Simulation summary

a CoCu₃(110) slab [P4/mmm] (5.2 Å film) was studied in GGA-PBEsol (remark: doubtful), where its D(E) averaged from about 0.2 eV below to about 0.2 eV above EF equals 0.735 states/eV per atom. a MnFe₆(100) slab [C2/m] (13.1 Å film) was studied in GGA-PBEsol, where its D(E) averaged from about 0.2 eV below to about 0.2 eV above EF equals 1.102 states/eV per atom, its spin polarization ratio near the Fermi energy equals 26.27 % and its maximum spin magnetic moment on a single atom equals 2.689 Bohr magnetons. The (10-10) surface of NiFe [R-3m] (3.6 Å film) was studied in GGA-PBEsol, where its D(E) averaged from about 0.2 eV below to about 0.2 eV above EF equals 1.193 states/eV per atom, its spin polarization ratio near the Fermi energy equals -70.44 % and its maximum spin magnetic moment on a single atom equals 2.848 Bohr magnetons. TaS₂ [R-3m] was studied in r²SCAN+rVV10, where its D(E) averaged from about 0.2 eV below to about 0.2 eV above EF equals 0.490 states/eV per atom. Within LDA (VWN), a 2D sheet of HfTe₂ [P-3m1] (3 layers) is found to have a D(E) averaged from about 0.2 eV below to about 0.2 eV above EF of 0.289 states/eV per atom. Within GGA-PBE, the (100) surface of TiVO4 [Cmmm] (12.9 Å film) is found to have a D(E) averaged from about 0.2 eV below to about 0.2 eV above EF of 0.278 states/eV per atom, a spin polarization ratio near the Fermi energy of 99.57 % and a maximum spin magnetic moment on a single atom of 0.937 Bohr magnetons. Within GGA-PBE, Li₂CuO₂ [Immm] is found to have a D(E) averaged from about 0.2 eV below to about 0.2 eV above EF of 0.614 states/eV per atom. A (001) slab of Pd (about 14 Å thick) was studied in GGA-PBE, where its D(E) averaged from about 0.2 eV below to about 0.2 eV above EF equals 2.264 states/eV per atom. TiSnSSe₃ [Cm] was studied in PBE+D3(BJ), where its D(E) averaged from about 0.2 eV below to about 0.2 eV above EF equals 0.308 states/eV per atom. Within GGA-PBE, a (100) slab of RuCoSi₂ (about 9 Å thick, with Ir for the outermost Ru) is found to have a D(E) averaged from about 0.2 eV below to about 0.2 eV above EF of 0.680 states/eV per atom. A (111) slab of AlCu₃ (about 8 Å thick, with Sb for the outermost Al) was studied in revPBE (remark: doubtful), where its D(E) averaged from about 0.2 eV below to about 0.2 eV above EF equals 0.296 states/eV per atom. a HfAl(11-20) slab [P-6m2] (10.7 Å film) was studied in GGA-PBE, where its D(E) averaged from about 0.2 eV below to about 0.2 eV above EF equals 0.638 states/eV per atom. A 2D sheet of PdTiMoS₆ [Cm] (1 layer) was studied in GGA-PBE, where its D(E) averaged from about 0.2 eV below to about 0.2 eV above EF equals 0.232 states/eV per atom. The (001) surface of rock-salt TiN [Fm-3m] (4.2 Å film) was studied in GGA-PBEsol, where its D(E) averaged from about 0.2 eV below to about 0.2 eV above EF equals 0.537 states/eV per atom. a TiTaRu₂(110) slab [P4/mmm] (6.5 Å film) was studied in WC, where its D(E) averaged from about 0.2 eV below to about 0.2 eV above EF equals 0.772 states/eV per atom. Within GGA-PBEsol, FeB [Pnma] is found to have a D(E) averaged from about 0.2 eV below to about 0.2 eV above EF of 0.804 states/eV per atom, a spin polarization ratio near the Fermi energy of -76.47 % and a maximum spin magnetic moment on a single atom of 1.167 Bohr magnetons. In experiments on it, the ordered moment is 1.1 μB (for Fe, 4 K, magnetisation). Within GGA-PBE, the (110) surface of TaNbC2 [P4/mmm] (8.9 Å film) is found to have a D(E) averaged from about 0.2 eV below to about 0.2 eV above EF of 0.385 states/eV per atom. a B2 NiAl(110) slab (14.3 Å film) was studied in GGA-PBE, where its D(E) averaged from about 0.2 eV below to about 0.2 eV above EF equals 0.514 states/eV per atom. Within LDA, a HfZrN(100) slab [Pmn2₁] (4.9 Å film) is found to have a D(E) averaged from about 0.2 eV below to about 0.2 eV above EF of 0.926 states/eV per atom. Within GGA-PBEsol, the (100) surface of RuNiGe2 [P21] (4.8 Å film) is found to have a D(E) averaged from about 0.2 eV below to about 0.2 eV above EF of 0.450 states/eV per atom. Within GGA-PBEsol, CsMn2P2 [I4/mmm] is found to have a D(E) averaged from about 0.2 eV below to about 0.2 eV above EF of 0.669 states/eV per atom, a spin polarization ratio near the Fermi energy of -65.20 % and a maximum spin magnetic moment on a single atom of 1.792 Bohr magnetons. Measurements on CsMn2P2 (I4/mmm) find an ordered moment of 2.94 μB (for Mn, 3.5 K, neutron powder diffraction). Within GGA-PBEsol, a D03 Fe₃Ni(110) slab (4.0 Å film) is found to have a D(E) averaged from about 0.2 eV below to about 0.2 eV above EF of 1.049 states/eV per atom, a spin polarization ratio near the Fermi energy of -63.63 % and a maximum spin magnetic moment on a single atom of 2.781 Bohr magnetons. Within GGA-PBE, a TiTaGe₂Si₂(100) slab [C2] (6.5 Å film) is found to have a D(E) averaged from about 0.2 eV below to about 0.2 eV above EF of 0.578 states/eV per atom. Within GGA-PBEsol, a VSiC₂(11-20) slab [R3m] (4.6 Å film) is found to have a D(E) averaged from about 0.2 eV below to about 0.2 eV above EF of 0.402 states/eV per atom.